Calculated properties

AgGaCl$_{3}$Br (P1, no. 1) | HSE06 | theoretical smallest direct gap: 4.620 eV
ZnAl$_{2}$Se$_{4}$ (R$\bar{3}$m, no. 166), (0001) biaxial strain, ε$_{∥}$ = +3%, ε$_{⊥}$ = 0 | DD-r2SCANH | theoretical smallest direct gap: 2.430 eV [experiment: unstrained ZnAl2Se4 (I-4): band gap 3.5 eV (single crystal, 298 K)]
CdPb$_{5}$O$_{6}$, atomically thin sheet | HSE06 | theoretical smallest direct gap: 3.186 eV
ZnAl2SiN4 (I-42m), on the lattice of ZnAl2GeN4 | HSE06 | theoretical smallest direct gap: 4.811 eV
C$_{6}$H$_{8}$Al$_{2}$O$_{4}$ (P$\bar{1}$, no. 2), under 6 GPa | HSE06+D3(BJ) | theoretical smallest direct gap: 4.116 eV
C$_{38}$H$_{22}$ (P2$_{1}$/c, no. 14), under 0.5 GPa | r2SCAN | theoretical smallest direct gap: 1.467 eV
Cu$_{2}$ZnSiTe$_{2}$Se$_{2}$ (Fmm2, no. 42), under 8 GPa | HSE06 | theoretical smallest direct gap: 1.211 eV
CdSiO$_{3}$ (R$\bar{3}$, no. 148) | TPSSh | theoretical smallest direct gap: 3.614 eV [experiment: CdSiO3 (P21/c): band gap 5.1 eV (powder, 10 K, synchrotron UV-VUV luminescence excitation edge)]
Tl$_{3}$WO$_{3}$F$_{3}$ (R3, no. 146), under 2 GPa | AM05 | theoretical smallest direct gap: 3.588 eV
Co4Sb4SeS3 (R3), on the lattice of Ir4Sb4SeS3 | HSE06 | theoretical smallest direct gap: 1.558 eV | hole mass (harmonic mean over directions): 0.376 m_e
Ca3Ga3Si2SbO14 (P321), +3% biaxial strain in the (0001) plane | DD-RSH-CAM | theoretical smallest direct gap: 7.326 eV
Ba8Sn3GeP8 (P1) | r2SCANh | theoretical smallest direct gap: 1.003 eV
Bi1 Cs2 I6 In1 (Fm-3m, No. 225), -1.5% biaxial strain parallel to (111) | HLE16 | theoretical smallest direct gap: 1.119 eV
CuInSi$_{2}$O$_{6}$ (R3, no. 146) | GW (G0W0@r2SCAN) | theoretical smallest direct gap: 2.350 eV
La2YAlO6 (R-3) | LDA | theoretical smallest direct gap: 4.295 eV
Cs$_{4}$Au$_{2}$AsP (Amm2, no. 38), uniaxial strain ∥ [100]: -0.8% | M06 | theoretical smallest direct gap: 2.130 eV
ZrSnPtTe$_{6}$ (Cm, no. 8) | HSE06 | theoretical smallest direct gap: 0.930 eV
AlTe (C2/m, no. 12), with the lattice vectors of GaTe | r2SCAN+D3(BJ) | theoretical smallest direct gap: 1.851 eV
MoS$_{3}$ (Pnma, no. 62), (001) biaxial strain, ε$_{∥}$ = +2.4%, ε$_{⊥}$ = 0 | LDA | theoretical smallest direct gap: 1.131 eV
ordered Sn$_{0.2}$Ge$_{0.8}$Te (Cm, no. 8), uniaxial strain ∥ [100]: +2% | PBE0@PBE | theoretical smallest direct gap: 1.076 eV
CaSb$_{2}$O$_{4}$ (I4/mmm, no. 139) | DSH | theoretical smallest direct gap: 2.632 eV
TiNAt (Pmmn, no. 59), with the lattice vectors of HfNAt | B3PW91 | theoretical smallest direct gap: 0.533 eV
SnBrI (Pnma, no. 62) | HSE06 | theoretical smallest direct gap: 3.069 eV
NbVO$_{5}$ (P4/nmm, no. 129) | sX-LDA | theoretical smallest direct gap: 2.959 eV
SnGeS3, sheet, +1% biaxial strain in its plane | PBEsol | theoretical smallest direct gap: 1.748 eV
wadsleyite (Mg$_{2}$SiO$_{4}$), under 10 GPa | revTPSS | theoretical smallest direct gap: 5.196 eV [experiment: Mg2SiO4 (Pnma) at ambient pressure: optical gap 8.4 eV (optical absorption and reflectivity)]
Hf$_{4}$Fe$_{4}$Co$_{2}$Rh$_{2}$AlIn$_{3}$ (Fmm2, no. 42) | HSE06 (remark: doubtful) | theoretical smallest direct gap: 0.627 eV
ordered Hg$_{0.25}$Zn$_{0.75}$S (P3m1, no. 156), +2% (0001) biaxial strain | MN12-SX | theoretical smallest direct gap: 1.777 eV | hole mass (harmonic mean over directions): 0.499 m_e
Mg$_{2}$P$_{2}$O$_{7}$ (P2$_{1}$/c, no. 14) | SCAN | theoretical smallest direct gap: 6.505 eV
Ga$_{2}$InPAs$_{2}$ (Imm2, no. 44) | LDA | theoretical smallest direct gap: 0.295 eV
cotunnite HfO$_{2}$ (Pnma, no. 62), uniaxial strain ∥ [010]: -1% | HSE06 | theoretical smallest direct gap: 4.805 eV | median energy of the optical transitions: 10.57 eV [experiment: unstrained HfO2 (phase not stated): smallest direct gap 5.9 eV]
InGa4N5 (Cm), at 3 GPa | mTASK | theoretical smallest direct gap: 1.886 eV [experiment: InGa4N5 (alloy, P63mc): band gap 2.66 eV (film, 45 nm, band-edge photoluminescence peak)]